DFT results

compound; symmetry; system; method; average volume per atom [A^3/atom]; observed
ZnGa2SnAs4; I-42m, tetragonal; -; PET-OMat-S (machine-learned potential); 25.1; -
Zr3Pd4Sb4; I-42m, tetragonal; -; HSE; 22.7; -
WCuAl; Imma, orthorhombic; -; r²SCAN; 13.3; -
Ba4As2HBr; R-3m, rhombohedral; -; r²SCAN; 35.5; -
Ti3AuN; Pm-3m, cubic; under biaxial strain of +2% in the (001) plane; PET-OMat-S (machine-learned potential); 14.5; -
Mo2WSe6; Cm, monoclinic; -; HSE06+D3; 20.2; -
LiBiTe2; R-3m; -; LDA; 28.0; -
ZrTiPd2Si2; P-4m2, tetragonal; -; MS1; 17.6; -
LiCu3; Pm-3m, cubic; -; LDA; 11.0; -
GaAlPBi; P3m1, trigonal; -; vdW-DF3-opt2; 25.9; -
Ta3Cu; Cmmm; -; r²SCAN; 16.5; -
CdHg2Zn2Se5; I-4m2; -2% biaxial strain in the (001) plane; r²SCAN; 26.1; -
K3O4F; I4/mmm; -; SevenNet-l3i5 (machine-learned potential); 18.7; -
NiP; Cmcm, orthorhombic; -; GGA-PBEsol; 11.8; NiP (Pbca): volume = 12.72 Å³/atom (diffraction)
CsScO2; P63/mmc, hexagonal; -; GGA-PBEsol; 15.7; -
BaCaSn; P4/nmm, tetragonal; -; GGA-PBEsol; 37.3; -
cubic Hf3N4; I-43d, cubic; -; MS-PBEl; 10.7; volume = 10.75 Å³/atom (diffraction)
KGaS2; I4/mcm, tetragonal; -; GGA-PBEsol; 22.5; -
Lu3ScB8; P6/mmm, hexagonal; under biaxial strain of +2% in the (11-20) plane; r2SCAN+SOC; 11.2; -
CsN3; R-3m, rhombohedral; -; GGA-PBEsol; 26.8; -
ScGaN2; R-3m; -; WC; 10.4; -
CdHgS2; P3m1, trigonal; -; PET-OMAD-S (machine-learned potential); 25.0; -
Cd5ZnS4Te2; Cm, monoclinic; -; PET-MAD-S 1.6+D3(BJ) (machine-learned potential); 26.9; -
HgGa4P4Se; R3m; +0.75% biaxial strain in the (0001) plane; r2SCAN+D3(BJ); 21.6; -